## ordered Sr1.5Ca1.5Sn5 in C2
PBEsol results
density of states within about 0.4 eV of the Fermi level: 0.398 states/eV per atom
shear modulus (Hill average): 20.70 GPa
Young's modulus (Hill average): 52.55 GPa
highest zone-centre vibration of the computed cell: 160.8 cm⁻¹
energy of mixing from Sr3Sn5 and Ca3Sn5 in the Cmcm structure: 15.09 meV/atom
Poisson's ratio (Hill average): 0.269

## Hf2Pt2AlSb in I-42d, (1 1 0)-oriented surface, 6.6 Å thick film
HLE16 results
work function: 4.31 eV

## MoSn4S10 in C2/m, ultrathin sheet, 2 layers thick
rVV10 results
density of states within about 0.2 eV of the Fermi level: 0.279 states/eV per atom
spin polarisation near the Fermi level: 5.94 %
largest spin moment on one atom: 0.457 μB

## monoclinic cobalt metagermanate
r2SCAN+rVV10 results
remark: doubtful: the cell isn't fully relaxed
largest spin moment on one atom: 2.651 μB
measured: ordered moment = 2.86 μB (single crystal, for Co, 3 K, single-crystal neutron diffraction)

## La3Bi2S in P-3m1, Se dopant on a S site, 1 of 4 replaced
LDA results
density of states within about 0.4 eV of the Fermi level: 0.350 states/eV per atom

## Nb12TaMo3 in Amm2
PBEsol results
volume: 17.0 Å³/atom

## ordered AlP0.2Sb0.8 in I-4, (1 0 0)-oriented surface, 19.0 Å thick film
HSE06 results
computed band gap: 0.70 eV

## tungsten tetraboride in P63/mmc, (10-10)-oriented surface, 7.6 Å thick film
PBEsol results
computed band gap: 0.00 eV

## Cu11Sb3 in Pm, neutral vacant Cu site (site 2 of 11), 28-atom simulation cell, Cu-rich chemical potentials
LDA results
remark: doubtful: it includes the strain energy of another functional's geometry
defect formation energy: 0.08 eV

## Mg4AgCu in I422, (1 0 0)-oriented surface, 9.7 Å thick film
LDA results
remark: doubtful: it includes the strain energy of another functional's geometry
surface energy: 1.12 J/m2

## InCuGa2O4 in P-6m2
SevenNet-0 (machine-learned potential) results
shear modulus (Hill average): 39.90 GPa
Young's modulus (Hill average): 107.6 GPa
elastic constant C11: 180.2 GPa
elastic constant C12: 88.83 GPa
elastic constant C13: 58.00 GPa
elastic constant C33: 311.0 GPa

## ScInSe2 in R-3m, (11-20)-oriented surface, 5.8 Å thick film
r²SCAN results
surface energy: 0.67 J/m2